DFT results

compound & symmetry & system & method & remark & result & lab value \\
\hline
ordered Cd$_{0.5}$Hg$_{0.25}$Zn$_{0.25}$S & Pm & - & DFT (r2SCAN) & - & density ρ 5.347 g/cc; average nearest-neighbor distance 2.447 angstrom; unit-cell parameter a 6.675 angstrom; lattice constant b 4.064 angstrom; lattice constant c 7.087 angstrom; lattice angle β of the conventional cell 90.05 degrees & - \\
ordered Hf$_{0.5}$Zr$_{0.5}$Mo$_2$O$_8$ & Pm & -0.8% biaxial strain parallel to (001) & DFT (r2SCAN) & - & distance from molybdenum to the furthest atom in its first coordination sphere 1.815 angstrom; ε$_⊥$ (normal to the (001) plane) 0.596 % & - \\
Ag1 Ba1 Ga1 Mg1 & R3m & +1.2% uniaxial strain parallel to [0001] & DFT (r2SCAN) & - & mean density of states in a window of roughly ±0.2 eV centred on E$_F$ 0.603 states/eV per atom; average Fermi velocity 3.705 10⁵ m/s; σ (uniaxial, tension positive) 0.646 GPa & - \\
Se1 Tl2 & P$\bar{3}$m1 & at the lattice parameters of In$_2$Se & WC & - & mean density of states in a window of roughly ±0.2 eV centred on E$_F$ 0.196 states/eV per atom & - \\
Co1 Ta1 Te5 & Cmcm & - & DFT (r2SCAN) & doubtful: it includes the strain energy of another functional's geometry & ΔH$_f$ -0.24 eV/atom & - \\
Ba4 S10 Zr3 & I4/mmm & - & hybrid DFT (HSE06) & - & calculated minimum direct energy gap 1.573 eV & - \\
CaSc2In4 & I4/mmm & - & DFT-LDA & - & mean density of states in a window of roughly ±0.2 eV centred on E$_F$ 0.853 states/eV per atom & - \\
As1 Li1 S1 Se1 & Cm & -0.5% biaxial strain parallel to (100) & hybrid DFT (HSE06) & - & unit-cell parameter a 5.425 angstrom; lattice constant b 5.279 angstrom; lattice constant c 5.649 angstrom; density ρ 3.967 g/cc; average nearest-neighbor distance 2.361 angstrom; minimum first-shell distance around S 2.176 angstrom & - \\
MgMnSi & P4/nmm & +1.2% uniaxial strain along [001] & DFT (PBEsol) & - & volume 15.2 Å³/atom & - \\
ordered In$_{0.4}$Al$_{0.6}$As$_{0.2}$Sb$_{0.8}$ & R3m & - & hybrid DFT (HSE06) & doubtful: it includes the strain energy of another functional's geometry & ΔH$_f$ -0.29 eV/atom & - \\
Au1 Cd1 S2 Tl1 & P2/c & - & hybrid DFT (HSE06) & - & calculated bandgap 1.26 eV & - \\
Nb1 Pt3 & Pm$\bar{3}$m & -1.5% uniaxial strain parallel to [001] & hybrid DFT (HSE06) & - & mean density of states in a window of roughly ±0.2 eV centred on E$_F$ 1.069 states/eV per atom; average Fermi velocity 3.109 10⁵ m/s & - \\
Cr1 F6 Tl1 & R$\bar{3}$ & - & HISS & - & volume 14.5 Å³/atom & - \\
2H-SiC & P63mc & - & DFT (PBEsol) & - & volume 10.4 Å³/atom & volume 10.34 Å³/atom (diffraction) \\
NiAs-type NbS & - & -0.75% uniaxial strain parallel to [11$\bar{2}$0] & DFT (r2SCAN) & - & unit-cell parameter a 3.298 angstrom; lattice constant c 6.645 angstrom; density ρ 6.665 g/cc; average nearest-neighbor distance 2.523 angstrom; minimum first-shell distance around Nb 2.523 angstrom; distance from niobium to the furthest atom in its first coordination sphere 2.524 angstrom & unstrained NbS (NiAs type, P63/mmc): a = 3.32, c = 6.46 Å \\
CrAl3 & I4/mmm & +2% uniaxial strain along [001] & DFT (PBEsol) & not the ground state & mean density of states in a window of roughly ±0.2 eV centred on E$_F$ 0.451 states/eV per atom; spin polarization ratio near the Fermi energy 14.30 %; maximum site-projected spin moment 2.108 μB; magnetocrystalline anisotropy energy (positive for an easy axis) 0.009 meV atom⁻¹; K$_{MCA}$ (> 0 for an easy axis) 0.095 MJ/m³; atomic orbital magnetic moment (most magnetic element) -0.006 μB & - \\